DFT results

With r²SCAN, we obtain for Ta₂NiIrPt₂Zn₂ [No. 21] (-1.6% (001) biaxial strain) a lattice constant a of 5.534 Å, a lattice constant b of 7.272 Å, a lattice constant c of 5.720 Å, a density of 16.36 g/cm³, a mean distance to the nearest neighbour of 2.678 Å and a shortest distance from Pt to its first shell of neighbours of 2.666 Å.
With HSE, we obtain for K₂NbO₃F [No. 107] a lattice constant a of 3.947 Å, a lattice constant c of 13.83 Å, a density of 3.671 g/cm³ and a mean distance to the nearest neighbour of 2.181 Å.
Calculations on InGaB₂N₄ [No. 38] (+3.6% [010] uniaxial strain) with r²SCAN yield a lattice constant a of 2.867 Å, a lattice constant b of 6.020 Å, a lattice constant c of 8.773 Å, a density of 5.751 g/cm³, a mean distance to the nearest neighbour of 1.737 Å and a shortest distance from B to its first shell of neighbours of 1.584 Å.
With r²SCAN, we obtain for CrRh [No. 51] (under 4 GPa) a lattice constant a of 4.138 Å, a lattice constant b of 2.627 Å, a lattice constant c of 4.558 Å, a density of 10.38 g/cm³, a mean distance to the nearest neighbour of 2.542 Å and a shortest distance from Cr to its first shell of neighbours of 2.535 Å.
Calculations on YLu₃Sb₂Te₂ [No. 8] with r²SCAN yield a lattice constant a of 14.30 Å, a lattice constant b of 4.307 Å, a lattice constant c of 7.454 Å, a density of 8.173 g/cm³, a mean distance to the nearest neighbour of 3.009 Å and a β of the conventional cell of 99.98 °.
With r²SCAN, we obtain for YVO4 [I41/amd] (+1% uniaxial strain along [001]) a lattice constant a of 7.110 Å, a lattice constant c of 6.359 Å, a density of 4.212 g/cm³, a mean distance to the nearest neighbour of 1.810 Å, a shortest distance from V to its first shell of neighbours of 1.713 Å and a longest distance from V to its first shell of neighbours of 1.713 Å. In experiments on unstrained YVO4 (I41/amd), the density is 4.22 g/cm³ (298 K). In experiments on unstrained YVO4 (zircon, I41/amd), a = 7.123, c = 6.291 Å.
Calculations on NiCu2In [P4/mmm] with r²SCAN yield a lattice constant a of 3.707 Å, a lattice constant c of 3.900 Å, a density of 9.316 g/cm³ and a mean distance to the nearest neighbour of 2.621 Å.
Calculations on In₂AlN₃ [No. 156] (under 10 GPa) with r²SCAN yield a lattice constant a of 3.312 Å, a lattice constant c of 8.260 Å, a density of 6.320 g/cm³, a mean distance to the nearest neighbour of 1.983 Å, a shortest distance from Al to its first shell of neighbours of 1.827 Å and a longest distance from Al to its first shell of neighbours of 1.981 Å.
With r²SCAN, we obtain for Cs₂Ca₂AsSb [No. 99] a lattice constant a of 5.309 Å, a lattice constant c of 8.591 Å, a density of 3.721 g/cm³, a mean distance to the nearest neighbour of 3.316 Å and a mean distance from Cs to its 14 nearest neighbours of 4.215 Å.
Calculations on Al₆P₅As [No. 156] (under 1.5 GPa) with r²SCAN yield a lattice constant a of 3.872 Å, a lattice constant c of 18.97 Å, a density of 2.641 g/cm³, a mean distance to the nearest neighbour of 2.362 Å, a shortest distance from As to its first shell of neighbours of 2.401 Å and a longest distance from As to its first shell of neighbours of 2.436 Å.
With HSE, we obtain for Ba₂CrSbO₆ [No. 225] a lattice constant a of 8.038 Å, a density of 6.963 g/cm³, a mean distance to the nearest neighbour of 2.165 Å, a shortest distance from Ba to its first shell of neighbours of 2.842 Å and a longest distance from Ba to its first shell of neighbours of 2.842 Å.
With r²SCAN, we obtain for AgAlSnSe4 [I-4] a lattice constant a of 5.982 Å, a lattice constant c of 10.74 Å, a density of 4.920 g/cm³ and a mean distance to the nearest neighbour of 2.463 Å.
Calculations on VNi₅ [No. 65] with GGA-PBEsol yield a lattice constant a of 3.489 Å, a lattice constant b of 10.38 Å, a lattice constant c of 3.517 Å, a density of 8.974 g/cm³ and a mean distance to the nearest neighbour of 2.441 Å.
Calculations on MgCd₄Se₂Te₃ [No. 119] with r²SCAN yield a lattice constant a of 4.515 Å, a lattice constant c of 31.36 Å, a density of 5.272 g/cm³ and a mean distance to the nearest neighbour of 2.730 Å.
With r²SCAN, we obtain for AuAl [P-6m2] a lattice constant a of 3.898 Å, a lattice constant c of 2.814 Å, a density of 10.04 g/cm³ and a mean distance to the nearest neighbour of 2.654 Å. In experiments on AuAl (monoclinic B31, P21/m), the density is 10.7 g/cm³.
Calculations on HgZn₃SeTe₃ [No. 160] (under 1 GPa) with r²SCAN yield a lattice constant a of 4.291 Å, a lattice constant c of 42.35 Å, a density of 6.334 g/cm³, a mean distance to the nearest neighbour of 2.589 Å, a shortest distance from Zn to its first shell of neighbours of 2.440 Å and a longest distance from Zn to its first shell of neighbours of 2.632 Å.
Calculations on BaAu2O2 [I41/amd] with r²SCAN yield a lattice constant a of 6.007 Å, a lattice constant c of 10.61 Å, a density of 9.772 g/cm³, a mean distance to the nearest neighbour of 2.148 Å and a mean distance from Ba to its 2 nearest neighbours of 2.610 Å.
Calculations on delafossite AgInO₂ [No. 166] with HSE yield a lattice constant a of 3.296 Å, a lattice constant c of 18.89 Å, a density of 7.141 g/cm³, a mean distance to the nearest neighbour of 2.107 Å, a shortest distance from In to its first shell of neighbours of 2.181 Å and a longest distance from In to its first shell of neighbours of 2.181 Å. As measured, it has a = 3.277, c = 18.878 Å (diffraction).
Calculations on SnSiGe2 [P3m1] with r²SCAN yield a lattice constant a of 4.131 Å, a lattice constant c of 20.25 Å, a density of 4.862 g/cm³, a mean distance to the nearest neighbour of 2.474 Å, a shortest distance from Sn to its first shell of neighbours of 2.580 Å and a longest distance from Sn to its first shell of neighbours of 2.653 Å.
Calculations on AgCd₂InS₄ [No. 121] (-3% (001) biaxial strain) with r²SCAN yield a lattice constant a of 5.716 Å, a lattice constant c of 12.03 Å, a density of 4.864 g/cm³, a mean distance to the nearest neighbour of 2.495 Å, a shortest distance from Cd to its first shell of neighbours of 2.533 Å and a longest distance from Cd to its first shell of neighbours of 2.533 Å.
With r²SCAN, we obtain for Ta₃B₄ [No. 71] a lattice constant a of 3.135 Å, a lattice constant b of 3.285 Å, a lattice constant c of 14.01 Å, a density of 13.49 g/cm³, a mean distance to the nearest neighbour of 2.063 Å and a mean distance from B to its 2 nearest neighbours of 1.832 Å. In experiments on Ta3B4 (Immm), a = 3.133 Å (on the paper's own axes) and the density is 13.69 g/cm³ (D7b, X-ray density).
Calculations on Mn₂Fe₄Al₃In₃ [No. 139] with r²SCAN (remark: doubtful: two programs disagree under PBEsol) yield a lattice constant a of 3.934 Å, a lattice constant c of 23.52 Å and a mean distance to the nearest neighbour of 2.758 Å.
Calculations on β-HgS with r²SCAN yield a lattice constant a of 5.929 Å, a density of 7.415 g/cm³, a mean distance to the nearest neighbour of 2.567 Å and a mean distance from Hg to its 4 nearest neighbours of 2.567 Å. In experiments on HgS (F-43m), a = 5.852 Å (sphalerite, 298 K) and the density is 7.7 g/cm³ (black, cubic, 298 K).
Calculations on PbSn2ZnS4 [Cm] (+3% biaxial strain in the (100) plane) with r²SCAN yield a lattice constant a of 15.00 Å, a lattice constant b of 4.090 Å, a lattice constant c of 7.103 Å, a density of 5.022 g/cm³, a mean distance to the nearest neighbour of 2.489 Å and a shortest distance from Pb to its first shell of neighbours of 2.743 Å.